{"compound": "MgZnHf2O6", "space_group": "R3", "system": "at 6 GPa", "method": "DFT-r2SCAN", "theoretical E_g (direct) [eV]": 5.337}
{"compound": "NaBiHfTiO6", "space_group": "F-43m", "method": "HSE03", "theoretical E_g (direct) [eV]": 2.351}
{"compound": "NaLiNb2O6", "space_group": "R3", "system": "+1.5% biaxial strain in the (0001) plane", "method": "DFT-PBE", "theoretical E_g (direct) [eV]": 3.212}
{"compound": "In2AlN3", "space_group": "Immm", "system": "on the lattice of Sc2AlN3", "method": "DFT-HSE06", "theoretical E_g (direct) [eV]": 3.009}
{"compound": "OsAl2", "space_group": "I4/mmm", "system": "-0.8% biaxial strain in the (001) plane", "method": "HSE06+D3(BJ)+SOC", "theoretical E_g (direct) [eV]": 2.006}
{"compound": "CdHg2Te3", "space_group": "C2", "system": "-0.75% uniaxial strain along [100]", "method": "HSE06@PBE", "theoretical E_g (direct) [eV]": 1.080}
{"compound": "TiO2-II", "space_group": "Pbcn", "system": "-2.4% biaxial strain in the (010) plane", "method": "GFN1-xTB (tight binding)", "theoretical E_g (direct) [eV]": 2.101, "measured": "unstrained TiO2 (anatase, I41/amd): smallest direct gap = 3.98 eV (experiment quoted from earlier work)"}
{"compound": "ZrTi3O8", "space_group": "C222", "system": "+3% uniaxial strain along [001], other dimensions held", "method": "DFT-PBEsol", "theoretical E_g (direct) [eV]": 2.144}
{"compound": "MgZnTi2O6", "space_group": "R3", "system": "+0.5% biaxial strain in the (0001) plane", "method": "DFT-PBE", "theoretical E_g (direct) [eV]": 3.286}
{"compound": "SnSiC2", "space_group": "P3m1", "system": "on the lattice of PbSiC2", "method": "GW (G0W0 from PBE)", "theoretical E_g (direct) [eV]": 2.216}
{"compound": "rhombohedral BaTiO3", "space_group": "R3m", "system": "-1.6% biaxial strain in the (0001) plane", "method": "GW (G0W0 from PBE)", "theoretical E_g (direct) [eV]": 4.436, "measured": "unstrained BaTiO3 (tetragonal, P4mm): smallest direct gap = 3.05 eV (single crystal, 298 K, from k^2 extrapolation, optical absorption edge)"}
{"compound": "InAl3P2As2", "space_group": "R3m", "system": "-1.5% biaxial strain in the (0001) plane", "method": "revTPSS", "theoretical E_g (direct) [eV]": 1.950}
{"compound": "RbBa2PCl2", "space_group": "P-6m2", "method": "PBE+D3(BJ)", "theoretical E_g (direct) [eV]": 1.298}
{"compound": "Pb2ZrTiO6", "space_group": "Imm2", "method": "GW (G0W0 from PBE)", "theoretical E_g (direct) [eV]": 4.220}
{"compound": "Ta3NbO10", "space_group": "Cm", "system": "+1.5% biaxial strain in the (100) plane", "method": "HSE06@PBE", "theoretical E_g (direct) [eV]": 3.803}
{"compound": "Ba2SrTi3O9", "space_group": "P4/mmm", "system": "+1% uniaxial strain along [001]", "method": "DFT-HSE06", "theoretical E_g (direct) [eV]": 3.317}